DFT results

crystal & space group & case & theory & remark & result & measured \\
\hline
Pb$_{2}$AlTaO$_{6}$ & No. 123 & - & PBEsol & - & hole conductivity effective mass (directional harmonic mean) 0.479 m0 & - \\
ThB$_{6}$ & No. 221 & -1.6% biaxial strain parallel to (001) & PBEsol & - & min. optical phonon freq. at Γ (imag. as negative) 189.8 cm-1 & - \\
ordered Sn$_{0.5}$Si$_{0.5}$O$_{2}$ & No. 65 & -1% biaxial strain parallel to (001) & PBE & - & E$_{strained}$ − E$_{unstrained}$ 2.476 meV atom⁻¹; ⟨σ$_{∥}$⟩ (tension positive) -3.964 GPa & - \\
cubic perovskite SrNbO$_{3}$ & No. 221 & - & PBEsol & - & mean density of states in a window of roughly ±0.2 eV centred on E$_{F}$ 0.233 states/eV per atom & - \\
In2SeS & P-3m1 & - & revPBE+D3(BJ) & - & bulk modulus K 36 GPa & - \\
Fe$_{2}$Si$_{5}$ & No. 123 & +1.5% biaxial strain parallel to (001) & PBE & - & out-of-plane strain ε$_{⊥}$ for the (001) orientation -0.575 % & - \\
Pb$_{2}$SiN$_{4}$ & No. 9 & - & SevenNet-0 (machine-learned potential) & - & formation energy per atom 0.44 eV per atom & - \\
TiPtSi & F-43m & -2.4% biaxial strain in the (001) plane & PBE & - & static k value 23.2 & - \\
C5SnN8 & I-4 & - & PET-OMat-S (machine-learned potential) & without LO-TO splitting & highest phonon wavenumber at q = 0 (without LO–TO splitting) 1494 cm-1 & - \\
LuAlHfO5 & Amm2 & at 6 GPa & optB88-vdW & - & atomic volume 12.9 Å³/atom & - \\
Nb$_{3}$VC$_{4}$ & No. 221 & - & SevenNet-0 (machine-learned potential) & - & bulk modulus K 321 GPa & - \\
ordered Bi$_{2}$S$_{0.5}$Se$_{2.5}$ & - & freestanding sheet & PBE & - & ionization potential 5.98 eV & - \\
CuInSn$_{2}$P$_{4}$ & No. 82 & [100], [001] shear strain component = +3.6% & PBEsol & - & E$_{strained}$ − E$_{unstrained}$ 4.671 meV atom⁻¹; shear component of the stress tensor 1.798 GPa & - \\
In3AlSbAs3 & P3m1 & - & LDA & - & atomic volume 27.4 Å³/atom & - \\
FeNiB & No. 46 & under uniaxial strain of +1.2% in the [010] direction & PET-OMat-S (machine-learned potential) & - & E$_{strained}$ − E$_{unstrained}$ 1.141 meV atom⁻¹; uniaxial tensile stress (negative in compression) 3.328 GPa & - \\
B2 RuSi & - & under uniaxial strain of -1% in the [110] direction & PET-MAD-S 1.6 (machine-learned potential) & - & min. optical phonon freq. at Γ (imag. as negative) 234.5 cm-1 & - \\
Al5Sb4Bi & I-4m2 & - & PET-OMAD-S (machine-learned potential) & without LO-TO splitting & highest phonon wavenumber at q = 0 (without LO–TO splitting) 337 cm-1 & - \\
B2 ScAl & No. 221 & - & LDA & - & mean density of states in a window of roughly ±0.2 eV centred on E$_{F}$ 0.393 states/eV per atom; mean Fermi speed 4.373 10⁵ m/s & - \\
Sr$_{3}$HfTiO$_{7}$ & No. 107 & -1.2% biaxial strain parallel to (001) & SevenNet-l3i5+D3(BJ) (machine-learned potential) & - & E$_{strained}$ − E$_{unstrained}$ 3.848 meV atom⁻¹; ⟨σ$_{∥}$⟩ (tension positive) -3.794 GPa & - \\
CuAlSe2 & Amm2 & - & rev-vdW-DF2 & - & lattice parameter a 3.555 Å; length of lattice vector b 3.530 Å; unit cell dimension c 13.00 Å; crystallographic density D$_{x}$ 5.060 g/cc; average nearest-neighbour interatomic distance 2.497 Å; minimum distance from Al to its nearest neighbors 2.420 Å & CuAlSe2 (chalcopyrite, I-42d): density = 4.69 g/cm³ (298 K) \\
InBAsSb & Pmm2 & -0.5% biaxial strain in the (001) plane & PET-MAD-S 1.6 (machine-learned potential) & doubtful: it relaxed to a cell whose proportions differ from the given one's by over 8% & atomic volume 22.4 Å³/atom & - \\
ordered In$_{0.5}$Ga$_{0.5}$N & No. 8 & - & PBE & - & atomic volume 13.8 Å³/atom & - \\
2H-Si & - & under uniaxial strain of +0.8% in the [0001] direction & PBEsol & without LO-TO splitting & highest phonon wavenumber at q = 0 (without LO–TO splitting) 503 cm-1 & unstrained Si (4-layer polytype, P63/mmc): highest zone-centre phonon = 516 cm⁻¹ (powder, Raman at room temperature) \\
VMoN$_{2}$ & No. 194 & -1.6% biaxial strain parallel to (0001) & PBE & - & out-of-plane strain ε$_{⊥}$ for the (0001) orientation 0.664 % & - \\
Y$_{2}$ScAlO$_{6}$ & No. 187 & - & PBEsol & - & lattice parameter a 3.510 Å; unit cell dimension c 11.73 Å; crystallographic density D$_{x}$ 4.586 g/cc; average nearest-neighbour interatomic distance 2.009 Å; minimum distance from Y to its nearest neighbors 2.255 Å; longest Y–neighbour distance in the first coordination sphere 2.271 Å & - \\
ordered Nb$_{0.5}$Ta$_{0.5}$Si$_{2}$ & No. 22 & - & PET-OMAD-S (machine-learned potential) & - & Hill shear modulus 120.9 GPa; polycrystalline Young's modulus (Hill) 292.8 GPa & - \\
rock-salt PbTe & - & - & PBEsol & - & atomic volume 33.8 Å³/atom & volume = 33.60 Å³/atom (diffraction) \\
TaMoCN & No. 8 & fixed TaNbCN cell & rev-vdW-DF2 & - & total DOS at the Fermi energy 0.145 states/eV per atom & - \\
InFeO$_{3}$ & No. 194 & (0001)-plane biaxial strain: -3%, cell clamped out of plane & PBEsol & - & total magnetic moment per atom 0.50 Bohr magnetons per atom & - \\
InSbS3 & - & sheet & PBEsol & - & average nearest-neighbour interatomic distance 2.627 Å; separation of the outermost nuclei along the surface normal 6.144 Å; lattice parameter a 3.841 Å; mean radius of the first coordination shell around the sulfur site 2.705 Å & - \\
CaAg$_{4}$PSb & No. 160 & - & PBE & - & formation energy per atom -0.25 eV per atom & - \\
SrBiO$_{2}$I & No. 63 & under uniaxial strain of -1% in the [100] direction & r²SCAN & - & average electron effective mass 0.55 m0 & - \\